DFT-HSE06 predicts that Ba$_2$V$_2$O$_7$ (space group P$\bar{1}$) has a net moment of 0.00 μB/atom. DFT-HSE06 gives olivine-type LiScSiO$_4$ a net moment of 0.00 μB/atom. r2SCAN+rVV10 gives ordered Ta$_{1.5}$Nb$_{0.5}$S$_3$ (space group P6$_3$22) a net moment of 0.00 μB/atom. DFT-PBEsol predicts that Ba$_4$Cu$_5$Ag (space group Amm2) has a net moment of 0.00 μB/atom. HSE06+D3 predicts that Pd$_4$PtCu$_4$Zn (space group R3m) has a net moment of 0.00 μB/atom. DFT-r2SCAN predicts that Mo$_3$Si$_5$ (space group P4/mmm) has a net moment of 0.00 μB/atom. DFT-r2SCAN predicts that Pd$_4$VMo$_7$N$_6$ (space group P$\bar{6}$m2) has a net moment of 0.00 μB/atom. DFT-PBEsol gives Ta$_2$SbO$_6$F$_3$ (space group I222) a net moment of 0.00 μB/atom. DFT-r2SCAN gives ordered Mg$_{0.75}$Cd$_{0.25}$S (space group Pm$\bar{3}$m) a net moment of 0.00 μB/atom. DFT-r2SCAN gives Mn$_2$Ga$_5$ (space group P4/mbm) (remark: the magnetic order is undecided) a net moment of 0.73 μB/atom. When it is measured, the saturation moment per atom is 0.3871 μB (magnetisation measurement). HSEsol predicts that Al$_3$Si$_2$C$_2$N$_3$ (space group R3m) has a net moment of 0.00 μB/atom. DFT-r2SCAN predicts that Hf$_2$BBi$_2$ (space group R$\bar{3}$m) has a net moment of 0.00 μB/atom. r2SCAN+D4 gives BiSb (space group R3m) a net moment of 0.00 μB/atom. DFT-r2SCAN gives Rb$_2$Ba$_2$Ca$_3$H$_{12}$ (space group R$\bar{3}$) a net moment of 0.00 μB/atom. DFT-r2SCAN predicts that Zr$_8$Os$_{13}$Si$_3$ (space group P$\bar{3}$m1) (remark: the magnetic order is undecided) has a net moment of 0.14 μB/atom. r2SCAN+rVV10 gives Li$_2$Hf$_3$Te$_7$ (space group R3) a net moment of 0.00 μB/atom. r2SCANh predicts that Ba$_4$AgMo$_5$O$_{20}$ (space group P$\bar{1}$) (remark: the magnetic order is undecided) has a net moment of 0.00 μB/atom. DFT-r2SCAN predicts that B2 BaS has a net moment of 0.00 μB/atom. DFT-r2SCAN predicts that MgTi$_2$N$_3$ (space group Immm) has a net moment of 0.00 μB/atom. DFT-r2SCAN predicts that Cu$_{11}$Au$_7$Si$_2$ (space group P1) has a net moment of 0.00 μB/atom. DFT-r2SCAN predicts that Li14Zn12N13 (space group P1) has a net moment of 0.00 μB/atom. r2SCAN+rVV10 predicts that ordered AlSb$_{0.5}$As$_{0.5}$ (space group P3m1) has a net moment of 0.00 μB/atom. rev-vdW-DF2 predicts that AgSbO2(OH)2 (space group C2/m) has a net moment of 0.00 μB/atom. DFT-r2SCAN predicts that AlO (space group P63/mmc) has a net moment of 0.00 μB/atom.